Calculated properties

With DFT (PBE), we obtain for a (1 1 0)-oriented surface of tantalum pentoxide in Cmmm, #65 (7.4 Å thick) a calculated smallest direct gap of 3.498 eV. As measured, bulk Ta2O5 (Amm2) has a band gap of 4.0 eV (powder, diffuse reflectance).
Calculations on alpha-lead fluoride in Pnma, #62 with DFT-LDA yield a calculated smallest direct gap of 4.311 eV. In the lab, PbF2 (CaF2 type, Fm-3m) shows a band gap of 5.0 eV (approximate).
Calculations on a (001) surface slab of lead selenide (around 9 angstroms thick, outermost lead swapped out for germanium) with SCAN yield a calculated smallest direct gap of 0.725 eV.
With DFT (PBEsol), we obtain for a (10-10) surface slab of aluminum nitride (around 8 angstroms thick, outermost aluminum swapped out for boron) a calculated smallest direct gap of 3.296 eV.
Calculations on a (1 0 0)-oriented surface of Ga2PAs in Pmn2_1, #31 (5.9 Å thick) with HSE06@PBE yield a calculated smallest direct gap of 0.857 eV. Experimentally, GaP0.5As0.5 (alloy, F-43m) has a smallest direct gap of 2.04 eV (polycrystal, 1e+17 carriers per cm³, 300 K, electroreflectance).
With DFT (PBE), we obtain for the (11-20) surface of Al3P2As in P3m1 (5.9 Å film) a calculated smallest direct gap of 0.434 eV.
Calculations on a (11-20)-oriented surface of delafossite silver aluminate in R-3m, #166 (4.4 Å thick) with HSE06@PBE yield a calculated smallest direct gap of 2.781 eV.
With HSE06@PBE, we obtain for a (0 1 0)-oriented surface of Zn4S2SeTe in Cm, #8 (6.1 Å thick) a calculated smallest direct gap of 2.978 eV.
Calculations on a (1 0 0)-oriented surface of AuPS4 in I-4, #82 (6.6 Å thick) with HSEsol yield a calculated smallest direct gap of 2.154 eV.
Calculations on scheelite-type thorium germanate with HSE06 hybrid DFT yield a calculated smallest direct gap of 6.117 eV.
With r2SCAN+rVV10, we obtain for the (010) surface of LiPbOI in C2/m (10.1 Å film) a calculated smallest direct gap of 2.979 eV.
With HSE06@PBE, we obtain for CdGeSe2 in R3m a calculated smallest direct gap of 0.839 eV.
Calculations on Li6SbAs in R-3m, #166 with vdW-DF-C09 yield a calculated smallest direct gap of 1.571 eV.
Calculations on a (10-10)-oriented surface of yttrium fluoride in P-3m1, #164 (10.2 Å thick) with PBE0@PBE yield a calculated smallest direct gap of 9.997 eV.
Calculations on layered perovskite TiLaKO4 with HSE06 hybrid DFT yield a calculated smallest direct gap of 4.180 eV. Experimentally, it has a band gap of 4.09 eV (powder).
Calculations on the (10-10) surface of wurtzite ZnTe in P63mc (3.7 Å film) with HSE06@PBE yield a calculated smallest direct gap of 3.060 eV. As measured, ZnTe (P63mc) has a band gap of 2.3 eV (nanostructure, micro-photoluminescence of single nanowires at room temperature).
Calculations on a free-standing 2D crystal of ZrHfS4 in P2/m, #10 (thickness 1 layer) with HSE06@PBE yield a calculated smallest direct gap of 2.099 eV.
Calculations on the (11-20) surface of Cd2HgS2Se in P3m1 (4.3 Å film) with MS2 yield a calculated smallest direct gap of 1.895 eV.
Calculations on a free-standing 2D crystal of NbSeSBr2 in C2/m, #12 (layer count 2) with HSE06@PBE yield a calculated smallest direct gap of 1.928 eV.
Calculations on a (11-20)-oriented surface of CdPbS2 in R-3m, #166 (4.0 Å thick) with HSE06@PBE yield a calculated smallest direct gap of 3.083 eV.
With DFT (PBE), we obtain for the (110) surface of Sc2AlN3 in I4/mmm (8.8 Å film) a calculated smallest direct gap of 0.776 eV.
Calculations on a (0 0 1)-oriented surface of chlorargyrite (silver chloride) (16.6 Å thick) with DFT-LDA yield a calculated smallest direct gap of 1.982 eV. As measured, bulk AgCl (Fm-3m) has a smallest direct gap of 5.15 eV (single crystal, direct transition at zone centre).
Calculations on α-tin selenide in Pnma, #62 with rev-vdW-DF2 yield a calculated smallest direct gap of 0.765 eV. In the lab, SnSe (Pnma) shows a smallest direct gap of 1.3 eV.
With DFT-LDA, we obtain for a (1 0 0)-oriented surface of AlInN2 in Pmn2_1, #31 (6.6 Å thick) a calculated smallest direct gap of 1.304 eV. When Al0.5In0.5N (alloy, wurtzite, P63mc) is measured, the optical gap is 2.56 eV (film, sputtered on sapphire, degenerate n-type 10^20-10^21 cm-3, Burstein-Moss shifted).